Computed values

PbSe (lead selenide) [Cmcm] / r2SCAN+rVV10 / computed band gap: 1.15 eV [measured: PbSe (Fm-3m): band gap 0.27 eV (powder, diffuse reflectance)]
InSb (indium antimonide) [Cmcm], (010) biaxial strain, ε = +0.5% / HSE06 / computed band gap: 0.00 eV [measured: unstrained InSb (sphalerite, F-43m): band gap 0.17 eV (300 K, direct)]
AgZrSi₂ [P4/nmm] / PBEsol / computed band gap: 0.00 eV
VSe (vanadium monoselenide) [Cmcm], ε_[010] = +3%, uniaxial / LDA / computed band gap: 0.19 eV
MgGa2HfO6 [R3], +1.5% uniaxial strain along [0001] / HSE06 / computed band gap: 5.32 eV
Hg₃CdS₂Te₂ [R3m], ε_[11̄00] = -2%, uniaxial / PBEsol / computed band gap: 0.00 eV
Y₄CaSrO₈ [Amm2], (001) biaxial strain, ε = +2.4% / DD-r2SCANH / computed band gap: 5.83 eV
Mg₄Ca₄Si₃Ge [I4mm], (001) biaxial strain, ε = +0.5% / r2SCAN0 / computed band gap: 1.24 eV
MgZnS2 [Cc] / HSEsol / computed band gap: 3.69 eV
SnZrAg₂Y₂S₈ [C2/m] / r²SCAN / computed band gap: 0.29 eV
Co2CuAl3 [P4/mmm], +1.5% biaxial strain in the (100) plane, other dimensions held / BEEF-vdW / computed band gap: 0.00 eV
GaPt₂Mg [Fm3̄m] / MS1 / computed band gap: 0.00 eV
NiAs-type AlAs [P63/mmc], +2% uniaxial strain along [0001], other dimensions held / LDA+SOC / computed band gap: 0.00 eV [measured: unstrained AlAs (zincblende, F-43m): band gap 2.15 eV (298 K)]
LiGeNO [Pmmn] / HSE06 / computed band gap: 3.35 eV
ZrSnPtS6 [P3m1] / HSE06 / computed band gap: 1.34 eV
RbRuO3 [R-3m] / LDA / computed band gap: 0.00 eV
Sn₃VS₂Se₆ [P2/m] / rev-vdW-DF2+SOC / computed band gap: 0.00 eV
Ti₂LaB₂ [I4/mmm] / LDA / computed band gap: 0.00 eV
PtTa₅ [C2/m] / HSE06 / computed band gap: 0.00 eV
manganese aluminum boride MAB phase [Cmmm], ε_[001] = +2%, uniaxial / HISS / computed band gap: 0.00 eV [measured: unstrained Mn2AlB2 (Cmmm): band gap 0 eV (metallic, no gap)]
ordered Ti₅Ta₀.₅Nb₀.₅ [C2/m], (001) biaxial strain, ε = +3.6% / HSE06 / computed band gap: 0.00 eV
SnZn₂K₂Rb₂Si [Amm2] / HSE06 / computed band gap: 0.85 eV
Sn₂TaS₆ [R3̄] / HSE12s / computed band gap: 0.00 eV
Ga₂V [P6₂22] / HSE12 / computed band gap: 0.00 eV